DFT results

When Th3GeO8 (I-42m) is calculated with HSE06, the calculated bandgap energy is 5.74 eV. We ran r²SCAN on triclinic Ag9Cu3V4O16 (P1) and found that its calculated bandgap energy is 0.92 eV. We ran HSE06 on MgAuScO3 (P21/m) and found that its calculated bandgap energy is 2.97 eV. We ran HSE06 on tetragonal Sr2CdF6 (I4/mmm) and found that its calculated bandgap energy is 6.55 eV. We ran r²SCAN on monoclinic Mg7Be16N15 (C2/m) and found that its calculated bandgap energy is 1.53 eV. We ran r²SCANh on triclinic Ca15Zn4BeO20 (P1) and found that its calculated bandgap energy is 4.45 eV. We ran G0W0 with spin-orbit coupling on monoclinic Sr7Si21N32 (Cm) and found that its calculated bandgap energy is 4.32 eV. When triclinic La6NpTa17O54 (P-1) is calculated with r²SCAN, the calculated bandgap energy is 1.35 eV. When monoclinic CsRh3O6 (Cm) is calculated with r²SCAN, the calculated bandgap energy is 0.00 eV. We ran HSEsol on tetragonal Li2SeBr6 (P42/mnm) and found that its calculated bandgap energy is 2.30 eV. When trigonal Mg3Ga2Te4O18 (P321) is calculated with HSE06, the calculated bandgap energy is 3.94 eV. We ran DD-r²SCANH with spin-orbit coupling on monoclinic HgBe2Te3 (Cc) and found that its calculated bandgap energy is 1.94 eV. We ran r²SCAN on rhombohedral Cs3BS3 (R-3c) and found that its calculated bandgap energy is 2.62 eV. In the lab, SrTiO3 (I4/mcm) shows a band gap of 3.26 eV (perovskite, single crystal, 3 K, optical absorption). We ran GW (G0W0@r²SCAN) on tetragonal SrTiO3 (start: r²SCAN) and found that its calculated bandgap energy is 3.64 eV. When tetragonal KNa3B32P36 (P-4m2) is calculated with r²SCAN, the calculated bandgap energy is 1.53 eV. When monoclinic Al2V2O7 (C2/c) is calculated with HSE06, the calculated bandgap energy is 2.60 eV. We ran HSE06 on RbLiHfS3 (Cmcm) and found that its calculated bandgap energy is 2.51 eV. We ran HSE06 on cubic MgNbIrZn (F-43m) and found that its calculated bandgap energy is 1.29 eV. When orthorhombic Cs2RbAl2AsSe3 (P212121) is calculated with HSE06, the calculated bandgap energy is 2.48 eV. When trigonal ZnGaS2Cl (P-3m1) is calculated with HSE06, the calculated bandgap energy is 0.43 eV. We ran DD-r²SCANH with spin-orbit coupling on tetragonal LiLuO2 (I41/amd) and found that its calculated bandgap energy is 7.18 eV. We ran G0W0 with spin-orbit coupling on Ca4Bi2O9 (P-3c1) and found that its calculated bandgap energy is 3.62 eV. We ran HSE06 on orthorhombic AgInTeS (I212121) and found that its calculated bandgap energy is 1.20 eV. We ran r²SCAN on KBa4O4 (I4/m) and found that its calculated bandgap energy is 0.00 eV.